Calculated properties

Crystal	Symmetry	Case	measured	Method	Formation energy [eV per atom]
hexagonal CrH	P63/mmc	-	formation enthalpy = -6 kJ/mol (298 to 423 K)	PBE	0.0
rocksalt ScN	-	at the r2SCAN geometry	formation enthalpy = -1.63 eV/atom (298 K)	RPA	-2.1
CdI2-type GeI2	-	-	formation enthalpy = -88.002 kJ/mol, or -0.30403 eV/atom (298 K)	HSE06	-0.3
siderite (FeCO3)	-	-	formation enthalpy = -747.68 kJ/mol (siderite, 298 K)	r2SCAN+U	-1.6
monoclinic NiP2	-	-	formation enthalpy = -40 kcal/mol, or -0.578 eV/atom (298 K)	HSEsol	-0.5
pyrite-type OsSe2	-	-	formation enthalpy = -136 kJ/mol (powder, 298 K, torsion effusion decomposition pressures)	MACE-MPA-0 (a learned potential that was trained on PBE), at its own relaxed structure and not DFT's	-0.2
baddeleyite-type HfO2	-	-	formation enthalpy = -1145 kJ/mol, or -3.955 eV/atom (298 K, Barin thermochemical tables)	r2SCANh	-3.8
α-InCl	P213	-	formation enthalpy = -186 kJ/mol (cubic)	PBEsol	-0.8
rocksalt LiH	-	-	formation enthalpy = -0.468 eV/atom (298 K, calorimetry)	r2SCAN+rVV10	-0.5
Zr5Ge3	P63/mcm, #193	-	-	r2SCAN+D4	-0.9
colquiriite-type LiSrAlF6	-	-	-	vdW-DF2	-3.9
LaB4	P4/mbm	-	-	PBE	-0.6
rocksalt KBr	-	-	formation enthalpy = -393.8 kJ/mol (single crystal, 298.15 K, solution calorimetry)	rev-vdW-DF2	-1.8
hexagonal La2O2S	-	-	formation enthalpy = -1724 kJ/mol (powder, average of compiled experimental values)	B3LYP	-3.5
RbTiO(PO4)	Pna21	-	-	HSE06	-2.7
hexagonal Laves phase CaMg2	-	-	formation enthalpy = -39.7 kJ/mol (C14)	optB86b-vdW	-0.1